{"compound": "SnO2", "space_group": "P42/nmc", "method": "PET-OMAD-S (machine-learned potential)", "V/N [A^3/atom]": 11, "experiment": "SnO2 (P42/mnm): volume = 11.92 Å³/atom (diffraction)"}
{"compound": "Bi2AuCuS4", "space_group": "Pm", "system": "+0.75% biaxial strain in the (001) plane", "method": "MACE-MPA-0 (machine-learned potential)", "V/N [A^3/atom]": 24}
{"compound": "TiMoC", "space_group": "P3m1", "system": "+1.2% biaxial strain in the (10-10) plane", "method": "DFT (PBE)", "remark": "doubtful: the cells may differ in a second way, such as a distortion that only some of them made, so their differences needn't come from the stated change", "V/N [A^3/atom]": 13}
{"compound": "ZrMoS4", "space_group": "P-6m2", "system": "+0.75% axial strain in the [11-20] direction", "method": "PBE+D3(BJ)", "V/N [A^3/atom]": 19}
{"compound": "HfMoN2", "space_group": "P-6m2", "system": "(0001) plane strained biaxially by -4.5%", "method": "PET-OMAD-S (machine-learned potential)", "V/N [A^3/atom]": 12}
{"compound": "cubic perovskite LiBaF3", "method": "SevenNet-0+D3(BJ) (machine-learned potential)", "V/N [A^3/atom]": 13}
{"compound": "HfTi2GeO8", "space_group": "Pmmm", "method": "SevenNet-l3i5 (machine-learned potential)", "V/N [A^3/atom]": 11}
{"compound": "Ti3MoN2", "space_group": "C2", "method": "PET-OMat-S (machine-learned potential)", "V/N [A^3/atom]": 13}
{"compound": "Mg3Ru2", "space_group": "P4132", "system": "(001) plane strained biaxially by +1%", "method": "DFT (PBE)", "V/N [A^3/atom]": 17, "experiment": "unstrained Mg3Ru2 (P4132): volume = 16.63 Å³/atom (diffraction)"}
{"compound": "ordered Si0.5Ge0.5", "space_group": "R-3m", "system": "(11-20) plane strained biaxially by -0.5%", "method": "DFT (LDA)", "V/N [A^3/atom]": 20}
{"compound": "La2YLuO6", "space_group": "P3m1", "method": "DFT (PBE)", "V/N [A^3/atom]": 15}
{"compound": "CrTi2VC4", "space_group": "C2/m", "system": "(100) plane strained biaxially by -1.6%", "method": "MACE-MPA-0 (machine-learned potential)", "V/N [A^3/atom]": 9}
{"compound": "Zr3NbC4", "space_group": "Pm-3m", "method": "DFT (r2SCAN)", "V/N [A^3/atom]": 13}
{"compound": "ordered Pd2In0.5Ga0.5", "space_group": "P-6m2", "method": "DFT (LDA)", "V/N [A^3/atom]": 15}
{"compound": "NbMo3S8", "space_group": "Imm2", "system": "(010) plane strained biaxially by +1.6%", "method": "PBE+D3(BJ)", "V/N [A^3/atom]": 18}
{"compound": "Sr2TiSnO6", "space_group": "Fm-3m", "method": "MACE-MPA-0 (machine-learned potential)", "V/N [A^3/atom]": 13}
{"compound": "LiF2H", "space_group": "R-3m", "system": "(0001) plane strained biaxially by -2%", "method": "PET-OMat-S (machine-learned potential)", "V/N [A^3/atom]": 8}
{"compound": "BaSrNb2O6", "space_group": "P4/mmm", "method": "DFT (r2SCAN)", "V/N [A^3/atom]": 13}
{"compound": "NiFe2Co", "space_group": "I4/mmm", "method": "MACE-MPA-0 (machine-learned potential)", "V/N [A^3/atom]": 11}
{"compound": "MnFe2Pd3Ni6", "space_group": "Pm", "system": "+1.5% axial strain in the [001] direction", "method": "MACE-MPA-0 (machine-learned potential)", "V/N [A^3/atom]": 13}
{"compound": "β-Li2SO4", "space_group": "P21/c", "system": "-1.5% axial strain in the [010] direction", "method": "r2SCAN+D3(BJ)", "V/N [A^3/atom]": 11, "experiment": "unstrained Li2SO4 (P21/c): volume = 11.70 Å³/atom (diffraction)"}
{"compound": "Sr4HfCr3O12", "space_group": "Cmmm", "method": "PBE+U", "V/N [A^3/atom]": 12}
{"compound": "CaMg2Sb2", "space_group": "P-3m1", "system": "+1% axial strain in the [11-20] direction", "method": "DFT (PBE)", "V/N [A^3/atom]": 29, "experiment": "unstrained CaMg2Sb2 (P-3m1): volume = 28.51 Å³/atom (diffraction)"}
{"compound": "La2Ni2Ga3Al", "space_group": "Amm2", "system": "-1.5% biaxial strain in the (010) plane", "method": "MACE-MPA-0 (machine-learned potential)", "V/N [A^3/atom]": 20}